Task: estimate the PBEsol result for N7 Na1 Sc7 in P4/mmm.
Answer: theoretical band gap 0.0 eV

In experiments on InP (P63mc), the band gap is 1.42 eV (nanostructure, 300 K, photoluminescence).
Q: What does r²SCAN+rVV10 give for WZ InP?
A: The theoretical band gap is 1.1 eV.

Task: estimate the HSE06 result for C1 Dy1 F1 N2 in Cmcm (remark: 4f levels left out).
Answer: theoretical band gap 4.1 eV

Q: What does r²SCAN+rVV10 give for Nb3SeS3 in P21/m?
A: The theoretical band gap is 0.0 eV.

Experimentally, Mg3SbN (Pm-3m) has a smallest direct gap of 1.3 eV (film, 295 K, optical absorption onset).
Q: What does HSE06 give for cubic antiperovskite Mg3SbN?
A: The theoretical band gap is 1.4 eV.

Q: What does HSE06 give for Cs1 Mg1 Tb1 Te3 in Cmcm (remark: 4f levels left out)?
A: The theoretical band gap is 2.3 eV.

Q: What does r²SCAN give for Lu2PtSi3 in P6/mmm?
A: The theoretical band gap is 0.0 eV.

Q: What does HSE06 give for Cu1 Ga3 S4 Te1 in P1?
A: The theoretical band gap is 2.4 eV.

Q: What does r²SCAN give for Nb2 O4 Sr1 in Pmm2?
A: The theoretical band gap is 1.3 eV.

Task: estimate the HSE06 result for ordered Hf0.5Zr0.5O2 in P2/c.
Answer: theoretical band gap 5.8 eV

Task: estimate the HSE06 result for B1 Cu1 Ge2 P4 in I-4.
Answer: theoretical band gap 0.8 eV

Q: What does r²SCAN give for Al2 Ge1 Mg1 N4 in P21?
A: The theoretical band gap is 3.6 eV.

Q: What does HSE06 give for Al2 Ca1 N4 Si1 in P3121?
A: The theoretical band gap is 4.5 eV.

Q: What does r²SCANh give for Ga16 O40 Rh1 Sb1 Sn6 in P1?
A: The theoretical band gap is 2.0 eV.

Q: What does DD-r²SCANH with spin-orbit coupling give for Li2TaNbO6 in R3?
A: The theoretical band gap is 5.8 eV.

Q: What does HSE06 give for Ba2 Hg1 O6 Te1 in C2/m?
A: The theoretical band gap is 2.1 eV.